## Fe5Ga (P-3m1)
r²SCAN results
calculated density: 8.049 g cm⁻³
nearest-neighbor distance averaged over all atoms: 2.474 angstrom
a-axis lattice constant: 4.067 angstrom
unit-cell edge length c: 5.025 angstrom
average nearest-neighbor distance at the 8-coordinate Ga site: 2.519 angstrom

## CB4Cl6O (R3m), shear strain of +3% between the [0001] and [11-20] directions
r²SCAN results
computed minimum direct band gap: 4.639 eV

## BaMn2F6 (P-31m)
DSH results
largest local magnetic moment (spin contribution): 4.718 μB

## Al7N5P2 (R3m)
r²SCAN results
E_f: -1.10 eV atom⁻¹

## beta-zinc pyrovanadate (C2/m), (001) in-plane biaxial strain of -4.5%, no out-of-plane cell relaxation
HSEsol results
computed minimum direct band gap: 3.951 eV

## LaYCN2O2 (P3m1)
MS-B86bl results
remark: doubtful: the cell isn't fully relaxed
direction-averaged hole mass m_h (harmonic mean): 2.380 mₑ

## NaCaLuH6 (P-6), biaxially strained by +1.6% in the (11-20) plane
HSE results
remark: doubtful
effective mass of electrons: 1.03 mₑ

## Kr (krypton) (P6_3/mmc)
HSE06+D3 results
calculated density: 2.458 g cm⁻³
nearest-neighbor distance averaged over all atoms: 4.309 angstrom
a-axis lattice constant: 4.309 angstrom
unit-cell edge length c: 7.041 angstrom
average nearest-neighbor distance at the 12-coordinate Kr site: 4.310 angstrom
measured: Kr (P63/mmc): a = 4 Å (film, 26 K); Kr (solid, Fm-3m): density 3.09 g/cm³ (solidified gas)

## CuAl2PSe2 (I-4m2)
HSE results
computed minimum direct band gap: 2.114 eV

## Ge4Se3Te (Pm), +1.6% uniaxial strain along [010]
evGW@r2SCAN results
computed minimum direct band gap: 1.141 eV

## Ta2Ir5Mn (Amm2)
GGA-PBEsol results
net magnetization: 0.27 μ_B/atom

## TiWS2Se2 (P-3m1)
DFT-LDA results
volume per atom: 18.7 Å3/atom

## Pb4SnSe3Te2 (I4mm)
MS2 results
direction-averaged hole mass m_h (harmonic mean): 0.212 mₑ

## In2Cu3 (R-3m)
HSE results
volume per atom: 17.5 Å3/atom

## Cu3As (tricopper arsenide) (Pm-3m)
HSE results
computed minimum direct band gap: 1.716 eV

## SnSiO4 (Cmmm)
GGA-PBEsol results
calculated density: 5.862 g cm⁻³
nearest-neighbor distance averaged over all atoms: 1.839 angstrom
a-axis lattice constant: 6.276 angstrom
cell length b: 6.437 angstrom
unit-cell edge length c: 2.956 angstrom
average nearest-neighbor distance at the 6-coordinate Sn site: 2.040 angstrom

## La2HfRh4Ge3 (P-4m2), biaxially strained by +2% in the (100) plane
r²SCAN results
unit-cell edge length c: 11.08 angstrom
calculated density: 9.235 g cm⁻³
nearest-neighbor distance averaged over all atoms: 2.676 angstrom
shortest Hf–neighbor distance in the first coordination shell: 2.620 angstrom
first-shell Hf bond distance (max.): 2.666 angstrom
lattice strain Δd/d_0 of the (100) planes: -2.186 %

## Pb2CdZnSe4 (Pm)
GGA-PBEsol results
computed minimum direct band gap: 1.629 eV

## 3C-elemental silver
r²SCAN results
volume per atom: 17.3 Å3/atom
measured: volume 17.05 Å³/atom (293 K, diffraction)

## SrPtCuGa2 (P4/nmm)
GGA-PBEsol results
E_f: -0.59 eV atom⁻¹

## ScNi2TaO6 (R3)
PET-OMat-S (machine-learned potential) results
bulk modulus B: 172 GPa

## Mn3NbFe2 (P4/mmm)
GGA-PBEsol results
volume per atom: 11.9 Å3/atom

## TiWPtSi3 (Amm2)
vdW-DF3-opt1 results
average DOS within approximately ±0.2 eV of the Fermi level: 0.580 states/eV per atom

## Pd3Se4 (C2/m), ε_[100] = -1%, uniaxial
PET-MAD-S 1.6 (machine-learned potential) results
strain energy per atom: 0.405 meV per atom
uniaxial stress σ (positive in tension): -0.669 GPa